Calculated properties

At the mBEEF level, Cr2Co8In5Ga in I4/mmm (remark: doubtful: it includes the strain energy of another functional's geometry) shows an E_form of 0.07 eV atom⁻¹. According to vdW-DF-C09, Mg2Zn4SeTe5 in P3m1 has an E_form of -0.49 eV atom⁻¹. According to SevenNet-0 (machine-learned potential), LaBr3 in P63/mmc has an E_form of -1.97 eV atom⁻¹. In experiments on LaBr3 (P63/m), the formation enthalpy is -907.2 kJ/mol. According to DFT (LDA), CoCu3Al6 in P3m1 (remark: doubtful: it includes the strain energy of another functional's geometry) has an E_form of -0.35 eV atom⁻¹. At the DFT-HSE06 level, U3Si in I4/mmm (started as Fmmm) (remark: doubtful: it includes the strain energy of another functional's geometry) shows an E_form of -0.28 eV atom⁻¹. In experiments on U3Si (I4/mcm), the formation enthalpy is -100 kJ/mol (fluorine bomb calorimetry). According to DFT-HSE06, Y5Ti3N8 in I4/mmm (ordering with C2/m symmetry, 58% of pairs unlike) (remark: doubtful: it includes the strain energy of another functional's geometry) has an E_form of -1.61 eV atom⁻¹. At the DFT-r2SCAN level, YRu2Zn3 in P6/mmm shows an E_form of -0.24 eV atom⁻¹. At the DFT-PBEsol level, Fr3CuAg2As2 in C2/m shows an E_form of -0.25 eV atom⁻¹.